Simulation summary

γ′-Co$_{4}$N, -2% uniaxial strain along [111] by r2SCAN => cell length a 3.698 Å, ρ 8.205 g/cm^3, mean distance to the closest neighbouring atom 1.997 Å, minimum first-shell distance around Co 1.849 Å, longest Co bond length in the first coordination shell 2.638 Å, mean strain normal to the load axis 0.734 % [measured: unstrained Co4N (Pm-3m): a = 3.738 Å]
TiCoSi (P63mc) by r2SCAN => cell length a 3.907 Å, c-axis length 5.931 Å, ρ 5.713 g/cm^3, mean distance to the closest neighbouring atom 2.372 Å
zircon LuO$_{4}$V, +2.4% uniaxial strain along [001] by r2SCAN => cell length a 6.968 Å, c-axis length 6.364 Å, ρ 6.231 g/cm^3, mean distance to the closest neighbouring atom 1.797 Å, minimum first-shell distance around O 1.710 Å, longest O bond length in the first coordination shell 1.710 Å [measured: LuO4V (zircon-type, I41/amd): density 6.266 g/cm³ (single crystal, 296 K, X-ray density, single-crystal X-ray diffraction); unstrained LuO4V (zircon type, I41/amd): a = 7.024, c = 6.232 Å]
CuHfSn (P6$_{3}$mc), -2% uniaxial strain along [1-100] by r2SCAN => cell length a 4.387 Å, c-axis length 6.473 Å, ρ 10.96 g/cm^3, mean distance to the closest neighbouring atom 2.640 Å, minimum first-shell distance around Sn 2.573 Å, longest Sn bond length in the first coordination shell 3.057 Å [measured: unstrained CuHfSn (P63mc): a = 4.437, c = 6.387 Å (polycrystal, powder X-ray diffraction)]
η-N$_{2}$Ti$_{3}$, at 20 GPa by r2SCAN => cell length a 2.918 Å, c-axis length 20.99 Å, ρ 5.522 g/cm^3, mean distance to the closest neighbouring atom 2.051 Å, minimum first-shell distance around N 2.045 Å, longest N bond length in the first coordination shell 2.076 Å
Pd2Si3 (P63/mmc), -1.2% uniaxial strain along [0001] by r2SCAN => cell length a 3.875 Å, c-axis length 12.05 Å, ρ 6.295 g/cm^3, mean distance to the closest neighbouring atom 2.451 Å, minimum first-shell distance around Si 2.415 Å, longest Si bond length in the first coordination shell 2.664 Å
F$_{6}$NO$_{2}$P (Cmmm) by HSE06+D3 => cell length a 6.484 Å, c-axis length 5.265 Å, ρ 2.608 g/cm^3, mean distance to the closest neighbouring atom 1.464 Å, minimum first-shell distance around P 1.602 Å, longest P bond length in the first coordination shell 1.617 Å
Ba2LuBiO6 (R-3) by r2SCAN => cell length a 6.038 Å, c-axis length 14.72 Å, ρ 8.086 g/cm^3, mean distance to the closest neighbouring atom 2.250 Å
Ag$_{2}$BaS$_{2}$SiTe$_{2}$ (C2), +0.8% biaxial strain in the (001) plane by HSE06 => cell length a 9.976 Å, b-axis length 8.461 Å, c-axis length 7.135 Å, ρ 5.120 g/cm^3, mean distance to the closest neighbouring atom 2.499 Å, minimum first-shell distance around Si 2.115 Å
Au$_{2}$CoIn$_{2}$ (P3m1) by PBEsol => cell length a 4.416 Å, c-axis length 5.502 Å, ρ 12.20 g/cm^3, mean distance to the closest neighbouring atom 2.676 Å
Bi$_{2}$CaCdK$_{2}$ (P-4m2) by HSE06 => cell length a 5.070 Å, c-axis length 8.598 Å, ρ 4.873 g/cm^3, mean distance to the closest neighbouring atom 3.333 Å, average bond length from Bi to its 4 closest atoms 3.136 Å
CaF2 (Fm-3m) by r2SCAN => cell length a 5.451 Å, ρ 3.202 g/cm^3, mean distance to the closest neighbouring atom 2.360 Å, average bond length from F to its 4 closest atoms 2.360 Å [measured: a = 5.453 Å (single crystal), density 3.2 g/cm³ (fluorite)]
Ag$_{4}$Au (I4/m), at 2.5 GPa by r2SCAN => cell length a 6.434 Å, c-axis length 4.099 Å, ρ 12.30 g/cm^3, mean distance to the closest neighbouring atom 2.874 Å, minimum first-shell distance around Ag 2.874 Å, longest Ag bond length in the first coordination shell 2.890 Å
Ba$_{5}$In (P4/mmm) by r2SCAN => cell length a 4.346 Å, c-axis length 18.22 Å, ρ 3.867 g/cm^3, mean distance to the closest neighbouring atom 4.003 Å, minimum first-shell distance around Ba 3.661 Å, longest Ba bond length in the first coordination shell 4.765 Å
LuH2Br (R-3m) by r²SCAN+D3(BJ) => cell length a 3.630 Å, c-axis length 30.48 Å, ρ 7.360 g/cm^3, mean distance to the closest neighbouring atom 2.292 Å
BaSrTe$_{2}$ (P4/mmm) by r2SCAN => cell length a 4.881 Å, c-axis length 6.901 Å, ρ 4.850 g/cm^3, mean distance to the closest neighbouring atom 3.451 Å, d$_{min}$(Sr–any atom) 3.451 Å